Compound & Symmetry & System & Theory & Remark & Calculated smallest direct gap [eV] & experimental value \\
\hline
InI & - & sheet & PW91 & - & 2.126 & - \\
LaInO$_3$ & R-3c, No. 167 & ε_[0001] = +2%, uniaxial & RPBE & - & 3.122 & - \\
Sn$_2$SSe$_3$ & P-3m1, No. 164 & (0001)-plane biaxial strain: -0.5% & HSE06@PBE & - & 1.633 & - \\
BaSrF$_4$ & P4/nmm, No. 129 & (001)-plane biaxial strain: +1% & GGA-PBE & - & 6.890 & - \\
InGaAl₄N₆ & No. 8 & under biaxial strain of -3% in the (010) plane, other dimensions fixed & GGA-PBE & - & 2.610 & - \\
ScInO$_3$ & R3c, No. 161 & same cell size and shape as InGaO$_3$ & HSE06 hybrid DFT & - & 5.037 & - \\
La$_5$YO$_9$ & R3, No. 146 & (0001)-plane biaxial strain: +3.6% & HSE06@PBE & - & 5.485 & - \\
SnGe$_3$O$_8$ & C2/m, No. 12 & (001)-plane biaxial strain: +0.5% & PBE0@PBE & - & 3.257 & - \\
perovskite KMgH$_3$ & - & (001)-plane biaxial strain: +0.75% & GGA-PBE & - & 4.426 & - \\
InGaCl$_2$Br$_2$ & C2/m, No. 12 & - & rev-vdW-DF2 & - & 1.888 & - \\
insoluble anhydrite (CaSO$_4$) & - & (001)-plane biaxial strain: -1.6% & HSE06@PBE & - & 8.811 & - \\
Ba$_3$ZrHf$_2$O$_9$ & P4/mmm, No. 123 & - & HSE06@PBE & - & 5.421 & - \\
SnC & P6$_3$mc, No. 186 & - & GW (G0W0 from PBEsol) & - & 1.407 & - \\
GeSi$_3$O$_8$ & P2/m, No. 10 & (010) plane strained biaxially by +2%, remaining dimensions unchanged & HSE03 & - & 5.162 & - \\
Sc$_2$LuAlO$_6$ & R3, No. 146 & - & RPBE & - & 4.477 & - \\
SiGe & Pmma, No. 51 & (100)-plane biaxial strain: -1.2% & B3LYP & doubtful: the step to a band edge, which was taken from another method's bands, may not hold here & 1.587 & - \\
AgBiO$_2$ & C2/c, No. 15 & same cell size and shape as KBiO$_2$ & GGA-PBE & - & 1.096 & - \\
BiTeCl & P6$_3$mc, No. 186 & (0001)-plane biaxial strain: +0.8% & PBE0 & - & 2.320 & unstrained BiTeCl (polar hexagonal layered, P63mc): band gap = 0.7 eV (optical spectroscopy) \\
LuCl3 & P63/m & on the lattice of LaCl3 & GGA-PBEsol & - & 4.456 & - \\
SnS$_2$ & - & sheet, +0.8% uniaxial strain along the shortest lattice vector & GGA-PBEsol & - & 1.805 & - \\
Sn$_2$S$_3$Se & P3m1, No. 156 & at 4 GPa & PBE+D3(BJ) & - & 0.885 & - \\
InGaO$_3$ & Cm, No. 8 & (100)-plane biaxial strain: -3% & PBEsol+D3(BJ) & - & 1.015 & unstrained InGaO3 (β-Ga2O3 type, C2/m): band gap = 3.3 eV (approximate) \\
Ge$_3$S$_2$Se & P-3m1, No. 164 & - & PBE0@PBE & doubtful: the step to a band edge, which was taken from another method's bands, may not hold here & 0.296 & - \\
Mo$_4$SSe$_7$ & Pm, No. 6 & (001)-plane biaxial strain: +3% & PBE+D3(BJ) & - & 1.031 & - \\